Simulation summary

Crystal  Symmetry  Method  Bulk modulus B_0 [GPa]  measured
Sc4ZrIr5  No. 123  DFT-r2SCAN  179  -
IrPt2Cu  No. 65  DFT-r2SCAN  274  -
GdCoIn5  No. 123  DFT-r2SCAN  72  -
Cr2C  Pnnm  DFT-r2SCAN  129  -
alpha-MnMoO4-type CrVO4  No. 12  r²SCAN+U  163  CrVO4 (orthorhombic CrVO4-type (phase III), Cmcm): bulk modulus = 63 GPa (300 K, high-pressure powder XRD)
CrTaSe4  P2/m  r²SCAN+rVV10  34  -
Ba2H3Br  No. 164  DFT-r2SCAN  32  -
Ba3Rh2HfO9  No. 164  DFT-r2SCAN  173  -
Zn3CoFe8O16  No. 115  r²SCAN+U  184  -
La2GaAl3  No. 25  DFT-r2SCAN  66  -
BaCuZnSi2  No. 119  DFT-r2SCAN  75  -
SrMnAl4  No. 51  DFT-r2SCAN  54  -